DFT results

C40 chromium disilicide, (0001)-oriented surface, slab thickness = 10.5 Å by r²SCAN => calculated energy gap 0.00 eV; vs observed: bulk CrSi2 (P6222): band gap = 0.3 eV (approximate)
CsBiMo2O8 in P-3m1 by GGA-PBEsol => V/N 21.8 A^3/atom
Ga₂NAs in R3m, no. 160, neutral Cu interstitial, 28-atom cell, μ_i = μ_i(pure element) by SevenNet-0 (machine-learned potential) => ΔE_f 0.26 eV
ordered CuGa₀.₅Al₀.₅O₂ in P-3m1, no. 164, (11-20)-oriented surface, slab thickness = 7.4 Å by GGA-PBE => E_vac − E_CBM 3.86 eV
Co (cobalt), (0001) slab, thickness t ≈ 8 Å by GGA-PBE => density of states within about 0.2 eV of the Fermi energy 0.766 states/eV per atom, DOS spin polarization near E_F -59.77 %, highest spin magnetic moment among all atomic sites 1.756 μ_B
GeSb₂Te₄ (GST124) in R3m, no. 160, two-dimensional crystal, 1-layer slab by PET-OMat-S (machine-learned potential) (remark: doubtful: it includes the strain energy of another functional's geometry) => ΔH_f -0.10 eV atom⁻¹
ordered Hf₀.₂₅Ti₀.₇₅N in Cmmm, no. 65, Pb-on-Ti substitution (site 2 of 2), Pb doping level: 16.7% by r²SCAN => unit cell dimension a 6.275 Å, unit-cell edge length b 8.907 Å, lattice parameter c 3.176 Å, average bond length at the dopant site (6 nearest neighbors) 2.336 Å, change in cell volume per atom 10.19 %
ordered Mg₀.₂₅Zn₀.₇₅SiN₂ in P1, no. 1 by PET-OMat-S (machine-learned potential) => isotropic aggregate V_S 5.142 km/s, θ_D from the mean sound velocity 771.6 K
MoHfN₂ in P-6m2, no. 187 by LDA (remark: doubtful: it includes the strain energy of another functional's geometry) => ΔH_f -1.54 eV atom⁻¹
ordered Na₀.₅Li₀.₅NbO₃ in R3, no. 146, Mg-on-Na substitution, 1 in every 4 substituted by GGA-PBE => unit cell dimension a 5.346 Å, lattice parameter c 13.97 Å, average bond length at the dopant site (6 nearest neighbors) 2.170 Å, change in cell volume per atom -2.014 %
ordered Sc₀.₅Ga₀.₅N in Pmmn, no. 59, (010)-oriented surface, slab thickness = 4.5 Å by LDA => IP 4.51 eV
beta-gallium selenide, two-dimensional crystal, 3 ML by PBE+D3(BJ) => IP 5.33 eV; vs observed: GaSe (phase not stated): ionisation energy = 5.4 eV
MnCrAl2O4Cl4 in Fmm2, sheet, 1 layer by rVV10 => magnetic moment per atom 0.58 μB/atom
Pb6SeS2Te3 in Cm by r²SCAN => calculated density 7.806 g/cm³, average nearest-neighbor distance 2.997 Å, unit cell dimension a 23.08 Å, unit-cell edge length b 4.447 Å, lattice parameter c 7.765 Å, β angle of the conventional unit cell 109.2 degrees
4H-cadmium iodide in P6₃mc, no. 186 by PBE+D3(BJ) => unit cell dimension a 4.244 Å, lattice parameter c 13.63 Å, calculated density 5.723 g/cm³, average nearest-neighbor distance 3.000 Å, average layer spacing d_avg 6.813 Å; vs observed: a = 4.24, c = 13.67 Å (Cd(OH)Cl type (C27)), density = 5.67 g/cm³
Mg2CdZn2S5 in R3m, (11-20) surface, 3.9 Å film by GGA-PBEsol => IP 6.15 eV
SiC (silicon carbide) in P-6m2, no. 187, (11-20)-oriented surface, slab thickness = 10.8 Å by vdW-DF (remark: doubtful: it includes the strain energy of another functional's geometry) => surface energy σ 1.86 J m⁻²; vs observed: SiC (phase not stated): mean surface energy = 2.8 J/m² (ceramic)
WSeTe in P-6m2, no. 187, P-on-Se substitution, 1 in every 8 substituted by GGA-PBE (remark: doubtful: it includes the strain energy of another functional's geometry) => substitutional energy 0.93 eV
NbFeSe₄ in Cm, no. 8, two-dimensional crystal, 1-layer slab by PBE+D3(BJ) => average nearest-neighbor distance 2.442 Å, thickness between the outermost atoms 3.406 Å, unit cell dimension a 3.377 Å, unit-cell edge length b 5.560 Å
CuPt-ordered In₀.₅Ga₀.₅Sb, (11-20)-oriented surface, slab thickness = 11.4 Å by GGA-PBE => IP 4.52 eV
SnVS₃Se in P2₁/m, no. 11, two-dimensional crystal, 1-layer slab by GGA-PBE => magnetic moment per atom 0.15 μB/atom
rhombohedral Sb in R-3m, (11-20) surface, 19.5 Å film by WC (remark: doubtful: it includes the strain energy of another functional's geometry) => surface energy σ 0.49 J m⁻²
PdSe (palladium(II) selenide) in P6₃/mmc, no. 194, (10-10)-oriented surface, slab thickness = 13.3 Å by GGA-PBEsol => density of states within about 0.2 eV of the Fermi energy 0.533 states/eV per atom
ordered Al₀.₅Ga₀.₅N in P-4m2, no. 115, (100)-oriented surface, slab thickness = 7.9 Å by GGA-PBE (remark: doubtful: it includes the strain energy of another functional's geometry) => surface energy σ 2.01 J m⁻²
Ge3Si7 in Cm, Sb substituting for Ge (site 1 of 3), 1 in 9 by rev-vdW-DF2 => substitutional energy 1.14 eV
TiZrPbSrO₆ in I-4, no. 82, (100)-oriented surface, slab thickness = 5.7 Å by revPBE => IP 4.59 eV
L12 LaPb3 in Pm-3m, (111) surface, 11.5 Å film by SevenNet-0 (machine-learned potential) => surface energy σ 0.38 J m⁻²
ordered Mg₀.₅Zn₀.₅F₂ in P-42₁m, no. 113, Al-on-Zn substitution, 1 in every 4 substituted by GGA-PBE => unit cell dimension a 4.766 Å, lattice parameter c 6.273 Å, average bond length at the dopant site (6 nearest neighbors) 1.864 Å, change in cell volume per atom 0.989 %
D03 PrMg₃ by GGA-PBE (remark: not the ground state) => V/N 25.4 A^3/atom; vs observed: volume = 25.48 Å³/atom (diffraction)
Al2NP in P3m1, (11-20) surface, 3.5 Å film by LDA => E_vac − E_CBM 3.09 eV
AuBr (gold(I) bromide) in P4₂/ncm, no. 138, Cd-on-Au substitution, doped with 25% cadmium and biaxially strained by +1.2% in the (001) plane by PBE+D3(BJ) => unit cell dimension a 4.257 Å, lattice parameter c 12.96 Å, average bond length at the dopant site (2 nearest neighbors) 3.009 Å, change in cell volume per atom 6.199 %
TiGeSi in P2/c, no. 13, (001)-oriented surface, slab thickness = 9.1 Å by GGA-PBE => surface energy σ 1.60 J m⁻²